Task: estimate the r²SCAN result for V3Mo2 [R-3m] (at 3 GPa).
Answer: unit cell dimension a 4.222 Å, lattice parameter c 13.54 Å, mass density 8.216 g/cm3, avg. NN distance rNN 2.585 Å, smallest first-neighbour distance of vanadium 2.579 Å and maximum first-shell bond length around vanadium 3.038 Å

Q: What does PBEsol give for SrZn5 [P6/mmm]?
A: The ΔEf is -0.21 eV/atom.

Q: What does PBEsol give for PTaO4 [Cm]?
A: The electron effective mass m* is 0.65 m₀.

Task: estimate the r²SCAN result for Al2B3N5 [Imm2] (+2% biaxial strain in the (001) plane, other dimensions held).
Answer: avg. NN distance rNN 1.658 Å, smallest first-neighbour distance of aluminum 1.843 Å and maximum first-shell bond length around aluminum 1.890 Å

Q: What does PBEsol give for FeSi-type PdAl (+1% biaxial strain in the (001) plane)?
A: The D(E) averaged from about 0.2 eV below to about 0.2 eV above EF is 0.267 states/eV per atom, the strain energy per atom is 2.407 meV atom⁻¹ and the ⟨σ∥⟩ (tension positive) is 2.692 GPa.

Q: What does HSE06+D3(BJ) give for ZrTaSnS6 [P3m1] (at 2 GPa)?
A: The D(E) averaged from about 0.2 eV below to about 0.2 eV above EF is 0.221 states/eV per atom.

Q: What does r²SCAN give for FrCsAgInCl6 [F-43m]?
A: The maximum phonon frequency at Γ (simulation cell) is 278.6 cm-1 and the E_mix (ref. Fr2AgInCl6 and Cs2AgInCl6, both Fm-3m) is 0.235 meV atom⁻¹.

Task: estimate the LDA result for wurtzite-kesterite Cu2ZnSiS4 (+2.4% biaxial strain in the (100) plane, other dimensions held).
Answer: calculated direct gap Eg,dir 1.270 eV
As measured, unstrained Cu2ZnSiS4 (wurtz-stannite, Pmn21) has a smallest direct gap of 3.32 eV (300 K).

Task: estimate the LDA result for Sr2NiP [Amm2].
Answer: ΔEf -0.66 eV/atom

Task: estimate the HSE06 result for Ta5Fe [P4/mmm] (-2.4% biaxial strain in the (100) plane).
Answer: D(E) averaged from about 0.2 eV below to about 0.2 eV above EF 0.769 states/eV per atom, spin polarization around the Fermi energy 6.46 %, maximum local spin moment 2.453 μ_B, strain energy per atom 18.03 meV atom⁻¹ and ⟨σ∥⟩ (tension positive) -7.254 GPa

Task: estimate the HSE06 result for SrInClBr2 [P21/m] (-1.2% biaxial strain in the (001) plane).
Answer: calculated band gap Eg 3.62 eV

Q: What does r²SCAN give for Y2CN2O2 [P-3m1] (+2.25% shear strain between [11-20] and [1-100]) (remark: without LO-TO splitting)?
A: The highest-frequency Γ mode without LO–TO splitting is 2138 cm-1.

Q: What does PBEsol give for Cd5Se3Te2 [Imm2] (-1.6% biaxial strain in the (010) plane)?
A: The strain energy per atom is 3.486 meV atom⁻¹ and the ⟨σ∥⟩ (tension positive) is -1.143 GPa.

Q: What does r2SCAN+SOC give for Li2Ga [Cmcm]?
A: The D(E) averaged from about 0.2 eV below to about 0.2 eV above EF is 0.213 states/eV per atom.

Task: estimate the r²SCAN result for PdPtF6 [R-3].
Answer: ΔEf -1.40 eV/atom

Task: estimate the LDA result for Cd3Hg2S4Te [Imm2] (+3% biaxial strain in the (100) plane).
Answer: strain energy per atom 12.56 meV atom⁻¹ and ⟨σ∥⟩ (tension positive) 2.563 GPa

Q: What does WC give for PdIn [P63/mmc]?
A: The ΔEf is -0.40 eV/atom.
In experiments on PdIn (Pm-3m), the formation enthalpy is -122.8 kJ/mol (powder, 320 K, liquid-tin solution calorimetry).

Task: estimate the r²SCAN result for SrCaO4 [C2] (-3% biaxial strain in the (001) plane).
Answer: calculated band gap Eg 3.38 eV

Task: estimate the GW (G0W0 from r2SCAN) result for BSe [R-3m] (+0.8% biaxial strain in the (0001) plane).
Answer: calculated band gap Eg 2.81 eV

Task: estimate the r²SCAN result for Al7N3Sb4 [R3].
Answer: calculated band gap Eg 1.05 eV

Q: What does B3LYP give for CsK2Cu3As2 [R-3m] (at 8 GPa)?
A: The atomic volume is 22.7 Å³ per atom.

Q: What does optB88-vdW give for Rb4CdP2 [R-3m]?
A: The ΔEf is -0.48 eV/atom.

Q: What does rMS-RPBEl give for Mg2CdZnO4 [P-4m2] (+2% biaxial strain in the (001) plane)?
A: The atomic volume is 13.4 Å³ per atom.

Task: estimate the r²SCAN result for Ba4SrAu2S4O4 [Immm].
Answer: maximum phonon frequency at Γ (simulation cell) 480.9 cm-1

Q: What does HSE06+D3(BJ) give for Ga4SnGe3Se4 [Cm] (remark: doubtful: it includes the strain energy of another functional's geometry)?
A: The ΔEf is -0.35 eV/atom.

Task: estimate the HLE17 result for Mg3ZnSi2O8 [R-3m].
Answer: calculated direct gap Eg,dir 4.846 eV

Task: estimate the HISS result for Ni2B [I4/mcm] (+1.2% uniaxial strain along [001]).
Answer: lowest optical phonon frequency at Γ (imaginary shown as negative) 136.8 cm-1

Task: estimate the PBEsol result for BaSr7Ge16 [Pm].
Answer: atomic volume 26.3 Å³ per atom

Task: estimate the PBEsol result for Y2In2S [R-3m] (remark: without LO-TO splitting).
Answer: highest-frequency Γ mode without LO–TO splitting 328 cm-1

Task: estimate the r²SCAN result for InGaAl2P4 [Amm2] (+1% biaxial strain in the (001) plane).
Answer: maximum first-shell bond length around aluminum 2.421 Å and strain component in the direction normal to (001) -0.996 %

Task: estimate the SevenNet-0 (machine-learned potential) result for ScIn3O6 [R3].
Answer: ΔEf -2.07 eV/atom

Task: estimate the MACE-MPA-0 (machine-learned potential) result for BaRhZn2 [R-3m].
Answer: Voigt–Reuss–Hill shear modulus 17.40 GPa, isotropic Young's modulus in the Voigt–Reuss–Hill (VRH) scheme 46.55 GPa, second-order elastic constant C11 110.8 GPa, second-order elastic constant C12 44.63 GPa, second-order elastic constant C13 18.36 GPa and second-order elastic constant C33 68.07 GPa